orthorhombic V2RuCoSi2 (Pmn21), sheared by +2.4% between the [010] and [001] axes
functional: WC
average DOS within approximately ±0.4 eV of the Fermi level: 0.932 states/eV per atom
elastic strain energy: 2.377 meV atom⁻¹
stress in shear: 2.541 GPa

LaAl4 (I4/mmm)
functional: r2SCAN meta-GGA
volume: 21.1 A^3/atom

MoSSe (P3m1)
functional: GGA-PBE
remark: doubtful: it includes the strain energy of another functional's geometry
E − E(P-6m2 ordering): -1.898 meV atom⁻¹

rhombohedral Al2PAs (R3m), -1.5% [1-100] uniaxial strain, lateral dimensions fixed
functional: HSE06@PBE
computed band gap Eg: 1.91 eV

cubic MgZrAgTl (F-43m)
functional: GGA-PBE
second-order elastic constant C44: 39.53 GPa
ν_VRH: 0.336
longitudinal sound velocity vl (polycrystalline): 3.715 km s⁻¹
aggregate shear-wave velocity VS: 1.846 km s⁻¹
ΘD (elastic): 222.9 K

MgCo3Cr8O16 (P-4m2)
functional: PBE+U
unit-cell edge length a: 5.990 Å
unit-cell parameter c: 8.472 Å

CdZn9 (Amm2)
functional: r2SCAN meta-GGA
distance from zinc to the furthest atom in its first coordination sphere: 3.140 Å

tetragonal CaPd2As2 (I4/mmm)
functional: revPBE
formation energy per atom: -0.71 eV per atom

rhombohedral AgAl (R-3m)
functional: GGA-PBEsol
bulk modulus B: 104 GPa

rhombohedral WTi3C4 (R-3m), (0001) in-plane biaxial strain of -2%
functional: GGA-PBEsol
unit-cell edge length a: 2.979 Å
unit-cell parameter c: 30.31 Å
calculated density: 8.030 g/cm³
⟨dNN⟩: 2.129 Å
minimum distance from C to its nearest neighbors: 2.117 Å
distance from carbon to the furthest atom in its first coordination sphere: 2.143 Å

TaSe2, isolated sheet, uniaxially strained by +1.5% along a shortest lattice vector, transverse dimensions unchanged
functional: GGA-PBE
workfunction: 5.41 eV

monoclinic Hf5N5O2 (C2/m), [010] axis strained uniaxially by -0.5%
functional: GGA-PBEsol
average DOS within approximately ±0.4 eV of the Fermi level: 0.119 states/eV per atom
elastic strain energy: 0.487 meV atom⁻¹
axial stress under uniaxial loading (tensile positive): -2.618 GPa

cubic Nb6InPb (Pm-3)
functional: MACE-MPA-0 (machine-learned potential)
volume: 19.2 A^3/atom

monoclinic Pt3NiSi4 (Pm), (010) in-plane biaxial strain of +1%
functional: GGA-PBE
average DOS within approximately ±0.2 eV of the Fermi level: 0.291 states/eV per atom
elastic strain energy: 2.097 meV atom⁻¹
half-trace of the in-plane stress tensor (compression negative): 2.119 GPa

TiTaMo6 (P4/mmm), +1% uniaxial strain along [100]
functional: GGA-PBE
average DOS within approximately ±0.2 eV of the Fermi level: 0.585 states/eV per atom
elastic strain energy: 0.968 meV atom⁻¹
axial stress under uniaxial loading (tensile positive): 2.202 GPa

rhombohedral SnSi4CGe4 (R3m), under an applied pressure of 6 GPa
functional: PET-OMat-S (machine-learned potential)
volume: 19.3 A^3/atom

MoSeTe, isolated sheet, uniaxial Δa/a0 = -3%, with a the shortest lattice vector
functional: Stillinger-Weber (force field)
remark: without LO-TO splitting
highest-frequency Γ mode without LO–TO splitting: 378 cm⁻¹

NiAs-type PtSn (P63/mmc), [0001] axis strained uniaxially by -0.5%
functional: r2SCAN meta-GGA
unit-cell edge length a: 4.147 Å
unit-cell parameter c: 5.454 Å
calculated density: 12.83 g/cm³
⟨dNN⟩: 2.741 Å
minimum distance from Sn to its nearest neighbors: 2.755 Å
distance from tin to the furthest atom in its first coordination sphere: 2.755 Å
measured: unstrained PtSn (niggliite, P63/mmc): a = 4.111, c = 5.446 Å; unstrained PtSn (niggliite, nickeline group, P63/mmc): density 13.18 g/cm³

thenardite (Na2SO4) (Fddd), +3% biaxial strain in the (001) plane
functional: r2SCAN meta-GGA
half-trace of the in-plane stress tensor (compression negative): 2.503 GPa

TiCr3O6 (R3), -1% uniaxial strain along [1-100]
functional: GGA-PBEsol
volume: 9.5 A^3/atom

tetragonal BaSrHfTiO6 (P4/nmm), (001) in-plane biaxial strain of -2.25%
functional: DFT-LDA
remark: doubtful
harmonic average of the effective mass of holes over crystal directions: 1.318 m0

hexagonal EuCuP (P63/mmc), in the unit cell of BaCuP
functional: DFT-LDA
highest spin magnetic moment among all atomic sites: 6.595 μB

monoclinic PdSeS (P21/c)
functional: r2SCAN meta-GGA
remark: doubtful: so small a gap may close between the k-points
computed band gap Eg: 0.03 eV
measured: PdSeS (PdS2 type): band gap 0.65 eV

L12 Pt3In (Pm-3m), -0.8% biaxial strain in the (111) plane
functional: GGA-PBEsol
D(EF): 0.795 states/eV per atom
avg. Fermi velocity vF: 3.890 10⁵ m/s
elastic strain energy: 2.523 meV atom⁻¹
half-trace of the in-plane stress tensor (compression negative): -3.115 GPa

BiSbS3, sheet, on the lattice of BiSbSe3
functional: rSCAN
remark: doubtful
ionisation energy: 6.57 eV

rhombohedral SnSSe (R3m), [1-100] axis strained uniaxially by -0.8%
functional: GGA-PBEsol
computed band gap Eg: 0.36 eV
measured: SnSSe (alloy, P-3m1): band gap 1.59 eV (nanostructure, diffuse reflectance)

tetragonal Zn4GeSiO8 (I-4)
functional: GGA-PBEsol
remark: doubtful
harmonic average of the effective mass of holes over crystal directions: 2.946 m0

trigonal MgCdZn2O4 (P3m1), (11-20) in-plane biaxial strain of +1.5%
functional: GGA-PBE
elastic strain energy: 2.723 meV atom⁻¹
half-trace of the in-plane stress tensor (compression negative): 2.576 GPa

rock-salt KI
functional: PBEsol+D3(BJ)
remark: without LO-TO splitting
highest-frequency Γ mode without LO–TO splitting: 117 cm⁻¹
measured: KI (Fm-3m): highest zone-centre phonon 101 cm⁻¹ (film, far-infrared transmission)

GaAl5PSb4As (Pm)
functional: GGA-PBE
CBM effective mass: 0.12 m0

monoclinic CsRbGe2I6 (Pm)
functional: GGA-PBEsol
aggregate shear-wave velocity VS: 0.858 km s⁻¹
ΘD (elastic): 82.58 K

orthorhombic Ta2W3 (Fmmm), [100] axis strained uniaxially by -1%
functional: RPBE
average DOS within approximately ±0.2 eV of the Fermi level: 0.549 states/eV per atom